When mariinskite (Cr$_2$BeO$_4$) is calculated with r2SCAN+U, the bulk modulus is 222 GPa.
When MgTiNi$_2$Sb$_2$ (magnesium titanium nickel antimonide) [I$\bar{4}$2d, tetragonal] is calculated with r2SCAN+rVV10, the theoretical least direct gap is 0.44 eV and the theoretical band gap with spin-orbit coupling is 0.44 eV. Experimentally, MgTiNi2Sb2 (alloy, F-43m) has a band gap of 0.22 eV (thermal activation of electrical conductivity).
We ran the study of adsorption in HSE06+D4 (starting from r2SCAN's structures) on the (010) wolframite-type NbInO$_4$ surface and found that its adsorption energy of OH by HSE06+D4 is 2.11 eV.
We ran DFT-r2SCAN on the Co-Pd compound Co$_4$Pd$_3$ [I4/mmm, tetragonal] and found that its surface energy of the lowest termination of the easiest face is 1.38 J/m² and its work function of the lowest termination of the easiest face is 4.66 eV.
We ran DFT-r2SCAN on a neutral Va$_\text{N}$ center in TaW$_4$N$_6$ (tantalum tungsten nitride) [P6$_3$/mcm, hexagonal] (N-rich) and found that its formation energy is 3.05 eV.
We ran r2SCAN+rVV10 on the (11-20) surface of ZnAlSbTe [P3m1] and found that its ionization energy is 5.05 eV.
We ran r2SCAN+rVV10 on the (001) face of Ba$_3$In$_2$O$_6$ (barium indium oxide) [I4/mmm, tetragonal] (against: water) and found that its semilocal ionisation energy is 4.47 eV and its semilocal electron affinity is 3.14 eV.
We ran DFT-r2SCAN on the Ru-Ir compound Ru$_2$Ir$_3$ [C2/c, monoclinic] and found that its shear modulus is 162 GPa and its Young's modulus is 423 GPa.
When rhombohedral K$_{2}$TiTeO$_{6}$ [R3] is calculated with DFT-HSE06, the volume is 14.8 Å³ per atom.
We ran DFT (LDA) on the (201) face of Th-Pd compound Th$_5$Pd$_2$ [C2/c, monoclinic] and found that its surface energy is 1.36 J/m².
We ran derived from a search for surface states (r2SCAN+rVV10) on InAlSb2 [P-4m2] (remark: may differ on a face or cut of like energy) and found that its share of the crystal's semilocal gap that the face keeps is 74 %.
We ran r2SCAN+rVV10 on Bi$_2$VO$_5$ (bismuth vanadium oxide) [Ama2, orthorhombic] and found that its formation energy is -1.79 eV per atom.
We ran DFT-r2SCAN on the (001) face of Mg$_2$V$_2$O$_7$ (magnesium vanadium oxide) [P$\bar{1}$, triclinic] and found that its surface energy is 0.66 J/m².
When a H$_\text{i}$ center in Hf$_2$ZrN$_2$ (hafnium zirconium nitride) [R$\bar{3}$m, rhombohedral] is calculated with DFT-r2SCAN, the binding energy of one added H atom is 0.94 eV, the volume that one added H atom takes up is 1.2 Å³ and the change of the cell's net moment with one H atom added is 0.00 μB.
When wurtz-stannite SnCdLi$_2$S$_4$ is calculated with DFT-r2SCAN, the bulk modulus is 39 GPa.
When La$_8$Sr$_2$GeSi$_5$O$_{26}$ [P1, triclinic] is calculated with DFT-r2SCAN, the bulk modulus is 122 GPa.